First-principles data

Ga2O3 (R-3, #148), under an applied pressure of 3 GPa / r²SCAN / a 5.004 Å / unit-cell edge length c 13.74 Å / mass density 6.267 g/cm^3 / average nearest-neighbor distance ⟨dNN⟩ 1.901 Å / shortest center-to-vertex distance in the Ga coordination polyhedron 1.881 Å / longest Ga–X distance (X = first-shell neighbor) 1.981 Å; vs measured: Ga2O3 (α, R-3c) at ambient pressure: density = 6.44 g/cm³ (X-ray density)
HfPtSSe3 (P3m1, #156), under an applied pressure of 6 GPa / r2SCAN+D3(BJ) / a 3.632 Å / unit-cell edge length c 10.66 Å / mass density 8.758 g/cm^3 / average nearest-neighbor distance ⟨dNN⟩ 2.517 Å / shortest center-to-vertex distance in the Se coordination polyhedron 2.475 Å / longest Se–X distance (X = first-shell neighbor) 2.639 Å
ZnIn4N4S (R3m, #160), +2% biaxial strain parallel to (0001) / r²SCAN / a 3.648 Å / unit-cell edge length c 43.58 Å / mass density 6.080 g/cm^3 / average nearest-neighbor distance ⟨dNN⟩ 2.160 Å / shortest center-to-vertex distance in the N coordination polyhedron 1.955 Å / longest N–X distance (X = first-shell neighbor) 2.197 Å
YScAl2N4 (R3m), -1.6% biaxial strain in the (10-10) plane / r²SCAN / a 3.123 Å / unit-cell edge length c 29.95 Å / mass density 4.870 g/cm^3 / average nearest-neighbor distance ⟨dNN⟩ 2.138 Å / shortest center-to-vertex distance in the Al coordination polyhedron 2.073 Å / longest Al–X distance (X = first-shell neighbor) 2.176 Å
AgZn3InS5 (P1, #1), under an applied pressure of 4 GPa / r²SCAN / a 6.335 Å / cell parameter along the b axis 6.664 Å / unit-cell edge length c 10.21 Å / mass density 4.719 g/cm^3 / average nearest-neighbor distance ⟨dNN⟩ 2.322 Å / shortest center-to-vertex distance in the In coordination polyhedron 2.428 Å
LuAlNb2O8 (Cm) / HSE06 / a 12.72 Å / cell parameter along the b axis 3.855 Å / unit-cell edge length c 6.790 Å / mass density 5.372 g/cm^3 / average nearest-neighbor distance ⟨dNN⟩ 1.904 Å / angle β between the conventional lattice vectors a and c 106.7 °
MgPbSn2Te4 (P2/m, #10) / r²SCAN / a 7.718 Å / cell parameter along the b axis 4.479 Å / unit-cell edge length c 7.772 Å / mass density 6.415 g/cm^3 / average nearest-neighbor distance ⟨dNN⟩ 3.113 Å / angle β between the conventional lattice vectors a and c 109.3 °
Y2Ge2O7 (C2/m, #12) / HSE06 / a 6.975 Å / cell parameter along the b axis 9.157 Å / unit-cell edge length c 4.963 Å / mass density 4.665 g/cm^3 / average nearest-neighbor distance ⟨dNN⟩ 1.836 Å / angle β between the conventional lattice vectors a and c 102.3 °
Mg2Pb5S4Se3 (R3m, #160) / PBEsol / a 4.088 Å / unit-cell edge length c 71.14 Å / mass density 7.016 g/cm^3 / average nearest-neighbor distance ⟨dNN⟩ 2.848 Å
BaAlGaSe4 (Ama2), +1.5% uniaxial strain along [001] / r²SCAN / a 11.44 Å / cell parameter along the b axis 11.39 Å / unit-cell edge length c 6.345 Å / mass density 4.416 g/cm^3 / average nearest-neighbor distance ⟨dNN⟩ 2.546 Å / shortest center-to-vertex distance in the Ga coordination polyhedron 2.409 Å
Ti2PtPdIn2 (P-6m2, #187) / r²SCAN / a 4.627 Å / unit-cell edge length c 5.593 Å / mass density 10.04 g/cm^3 / average nearest-neighbor distance ⟨dNN⟩ 2.706 Å
BaPtGa3 (I4mm, #107) / r²SCAN / a 4.522 Å / unit-cell edge length c 10.68 Å / mass density 8.237 g/cm^3 / average nearest-neighbor distance ⟨dNN⟩ 2.732 Å
Rb2NaLiS2 (P-4m2, #115) / PBEsol / a 4.536 Å / unit-cell edge length c 7.349 Å / mass density 2.910 g/cm^3 / average nearest-neighbor distance ⟨dNN⟩ 2.914 Å
Cu2ZnGeTe4 (I-42m), -1.5% uniaxial strain along [110] / r²SCAN / a 5.982 Å / unit-cell edge length c 12.08 Å / mass density 5.957 g/cm^3 / average nearest-neighbor distance ⟨dNN⟩ 2.573 Å / shortest center-to-vertex distance in the Ge coordination polyhedron 2.638 Å / longest Ge–X distance (X = first-shell neighbor) 2.646 Å; vs measured: unstrained Cu2ZnGeTe4 (stannite, I-42m): density = 6.067 g/cm³ (300 K, X-ray); unstrained Cu2ZnGeTe4 (I-42m): a = 5.95, c = 11.89 Å (powder X-ray diffraction)
Ga3PAs2 (I-4m2, #119), +2.4% biaxial strain parallel to (001) / r²SCAN / a 4.052 Å / unit-cell edge length c 16.41 Å / mass density 4.807 g/cm^3 / average nearest-neighbor distance ⟨dNN⟩ 2.436 Å / shortest center-to-vertex distance in the Ga coordination polyhedron 2.409 Å / longest Ga–X distance (X = first-shell neighbor) 2.463 Å
KRbI2O6 (Pm, #6) / HSE06 / a 4.521 Å / cell parameter along the b axis 6.369 Å / unit-cell edge length c 6.504 Å / mass density 4.206 g/cm^3 / average nearest-neighbor distance ⟨dNN⟩ 2.045 Å / angle β between the conventional lattice vectors a and c 90.81 °